DFT results

Q: What does AM05 give for CuZn in R-3m (remark: doubtful)?
A: The DOS near EF (about ±0.4 eV) is 0.248 states/eV per atom.

Q: What does GGA-PBEsol give for Ta2NbVO8 in C222?
A: The average distance from Ta to its 6 nearest neighbors is 1.997 angstrom.

Q: What does GGA-PBEsol give for the (11-20) face of ZrWC2 in P-6m2 (6.1 Å thick film)?
A: The mean distance to the closest neighbouring atom is 2.079 angstrom, the geometric slab thickness excluding atomic radii is 4.819 angstrom and the shortest interatomic distance d_min is 1.974 angstrom.

Task: estimate the GGA-PBE result for a neutral Cd vacancy in zinc-blende CdSe in F-43m (32-atom cell) (remark: doubtful: the moment doesn't fit the electron count, so bands are partly filled on this k-mesh).
Answer: total spin moment per cell 0.723 Bohr magnetons and largest atomic spin magnetic moment 0.047 Bohr magnetons

Task: estimate the GGA-PBEsol result for Cs2PtF6 in Fm-3m.
Answer: static relative permittivity 5.8

Q: What does GGA-PBE give for the (110) face of CsCl-type FeRh (10.6 Å thick film)?
A: The surface formation energy is 1.91 J m⁻².

Q: What does DFT-LDA give for a Mg atom occupying an Al lattice site (Mg_Al) in Bi2FeAlO6 in R3 (1/4 substitution) (remark: doubtful: it includes the strain energy of another functional's geometry)?
A: The substitution energy E_sub is 1.75 eV.

Q: What does r²SCAN+D3(BJ) give for InB3N2P2 in P2_1/m?
A: The formation energy from the elements is -0.07 eV/atom.

Task: estimate the PBE0@PBE result for the (11-20) face of Al2PAs in R3m (7.9 Å thick film).
Answer: theoretical VBM–CBM gap 2.54 eV

Q: What does DFT-LDA give for TiNiTaCo6Al3 in Pmm2?
A: The DOS near EF (about ±0.4 eV) is 0.971 states/eV per atom, the spin polarization near the Fermi level is -29.20 % and the largest atomic spin magnetic moment is 1.221 Bohr magnetons.

Task: estimate the GGA-PBE result for the (11-20) face of SrCaCu2Sb2 in P-3m1 (9.0 Å thick film).
Answer: mean distance to the closest neighbouring atom 2.788 angstrom, geometric slab thickness excluding atomic radii 6.987 angstrom and shortest interatomic distance d_min 2.610 angstrom

In the lab, the (110) surface of Pd (Fm-3m) shows a work function of 5.2 eV ((110) face).
Q: What does GGA-PBE give for the (110) surface of Pd in Fm-3m (12.5 Å film)?
A: The WF is 4.83 eV.